DFT results

formula & space group & observed & theory & bulk elastic modulus [GPa] \\
\hline
Ca2PbH6 & P-3m1 & - & SevenNet-0 (machine-learned potential) & 49 \\
Ca2CdZnO4 & Cm & - & MACE-MPA-0 (machine-learned potential) & 84 \\
CaMg2As2 & P-3m1 & - & WC & 54 \\
PbCd4S5 & I4/mmm & - & PET-MAD-S 1.6 (machine-learned potential) & 70 \\
cubic SrTiO3 & Pm-3m & bulk modulus 174 GPa & DFT (PBEsol) & 186 \\
B1 zirconium mononitride & - & bulk modulus 216 GPa (single crystal, from measured single-crystal elastic constants) & DFT (r2SCAN) & 264 \\
Ru3AuAlB7 & Pm & - & PET-MAD-S 1.6 (machine-learned potential) & 126 \\
Li2SbOF5 & P3_1 & - & SevenNet-l3i5+D3(BJ) (machine-learned potential) & 54 \\
Na4MgAu & I422 & - & MACE-MPA-0 (machine-learned potential) & 16 \\
Al4PAs3 & R3m & - & PET-MAD-S 1.6 (machine-learned potential) & 71 \\
Pd (palladium) & Fm-3m & bulk modulus 184 GPa (fcc) & DFT (r2SCAN) & 188 \\
rocksalt scandium monobismuthide & Fm-3m & - & RPBE & 53 \\